First-principles data

In4Ga2P3Sb3 (Pmm2) by r2SCAN => average volume per atom 28.2 Å³ per atom
CuCrO2 (cuprous chromite) (Cmcm) by optPBE-vdW => average volume per atom 11.1 Å³ per atom [experiment: CuCrO2 (R-3m): volume 10.91 Å³/atom (diffraction)]
AgPtAs (F-43m) by PET-OMat-S (machine-learned potential) => lowest zone-center optical phonon frequency (negative if imaginary) 118.1 1/cm
Cd3Pt4Li (I4/mmm), in the unit cell of Cd3Pt4In by r2SCAN => density of states within about 0.2 eV of the Fermi energy 0.303 states/eV per atom
TaW2Ti (Imm2) by HSE06 (remark: without LO-TO splitting) => top zone-centre optical mode 261 1/cm
TaRuAl (P-62m) by SevenNet-0 (machine-learned potential) => average volume per atom 15.8 Å³ per atom
Te2As2S (R-3m), at 2 GPa by rev-vdW-DF2 => lowest zone-center optical phonon frequency (negative if imaginary) 54.26 1/cm, direction-averaged lattice contribution to the thermal conductivity at 300 K 2.357 W/mK, κ_ph(300 K) perpendicular to the c axis 2.933 W/mK, directionally averaged lattice thermal conductivity at 300 K without isotope scattering 2.367 W/mK
La6MoO12 (R-3) by PBEsol => ε_s 29.5
diamond (carbon), -1.5% (110) biaxial strain by WC => computed VBM–CBM gap 3.88 eV [experiment: unstrained C (diamond, Fd-3m): band gap 5.5 eV (298 K)]
TaCr2 (Fd-3m), (111) in-plane biaxial strain of +2.25%, no out-of-plane cell relaxation by PET-OMat-S (machine-learned potential) => strain-induced change in total energy 22.00 meV atom⁻¹, ⟨σ_∥⟩ (tension positive) 10.88 GPa
AsSe (arsenic monoselenide) (C2/m), in the unit cell of AuSe by LDA (remark: doubtful: it relaxed to a cell whose proportions differ from the given one's by over 8%) => density of states within about 0.4 eV of the Fermi energy 0.568 states/eV per atom
BeMgCd2Te2Se2 (Cmm2) by r2SCAN+D3(BJ) => electron effective mass m* 0.17 m_0
Zr3NiAgCuAl3 (P-6) by SCAN (remark: doubtful: it includes the strain energy of another functional's geometry) => ΔE_f -0.57 eV per atom
Mg2NiAu (Fm-3m), on the lattice of Mg2NiCu by r2SCAN => mean nearest-neighbour (NN) spacing 2.653 Å, mean distance d_avg of the 8 nearest atoms from the Au site 2.653 Å
MnNiP4 (P2/m) by HSE06 => lowest zone-center optical phonon frequency (negative if imaginary) 211.9 1/cm
ZrNbGa2Sb2 (P4mm) by PBEsol => ΔE_f -0.40 eV per atom